pyrolusite (manganese dioxide) | PBEsol+U (remark: without LO-TO splitting) | top zone-centre optical mode 767 cm^-1; vs experimental value: MnO2 (lambda, delithiated spinel, Fd-3m): highest zone-centre phonon = 640 cm⁻¹ (powder, ex situ Raman mapping)
MgAc2SiO6 (Fm-3m, No. 225) | r²SCAN (remark: without LO-TO splitting) | top zone-centre optical mode 743 cm^-1
SCl4 (P-1) | r2SCAN+D4 (remark: without LO-TO splitting) | top zone-centre optical mode 454 cm^-1
Ba2LuNbO6 (Fm-3m) | r²SCAN (remark: without LO-TO splitting) | top zone-centre optical mode 805 cm^-1
CaBr2 (C2/c) | r2SCAN+rVV10 (remark: without LO-TO splitting) | top zone-centre optical mode 229 cm^-1
cesium lutetium sulfide (CsLuS2) (P63/mmc, No. 194) | r²SCAN (remark: without LO-TO splitting) | top zone-centre optical mode 289 cm^-1
CsCu3Se2 (P-3m1) | r²SCAN (remark: without LO-TO splitting) | top zone-centre optical mode 335 cm^-1
K2SrO4 (Ibam, No. 72) | r²SCAN (remark: without LO-TO splitting) | top zone-centre optical mode 834 cm^-1
Li2CuC3N3 (P3m1, No. 156) | r²SCAN (remark: without LO-TO splitting) | top zone-centre optical mode 2225 cm^-1
chalcopyrite CuBS2 | HSE06 (remark: without LO-TO splitting) | top zone-centre optical mode 689 cm^-1
rubidium palladium fluoride (RbPdF3) (Pm-3m, No. 221) | PBEsol (remark: without LO-TO splitting) | top zone-centre optical mode 440 cm^-1
radium strontium oxide (Ra7SrO8) (P4/mmm, No. 123) | r2SCAN+rVV10 (remark: without LO-TO splitting) | top zone-centre optical mode 444 cm^-1
Li6MgMoO6F2 (Fm-3m) | r²SCAN (remark: without LO-TO splitting) | top zone-centre optical mode 782 cm^-1
RaMgAcTaO6 (P42/mmc) | r²SCAN (remark: without LO-TO splitting) | top zone-centre optical mode 786 cm^-1
aluminum oxychloride (Pmmn, No. 59) | r2SCAN+rVV10 (remark: without LO-TO splitting) | top zone-centre optical mode 819 cm^-1
boron nitride (R3m, No. 160) | r²SCAN (remark: without LO-TO splitting) | top zone-centre optical mode 1270 cm^-1; vs experimental value: BN (hexagonal, AA' stacking, P63/mmc): highest zone-centre phonon = 1367 cm⁻¹ (infrared spectroscopy)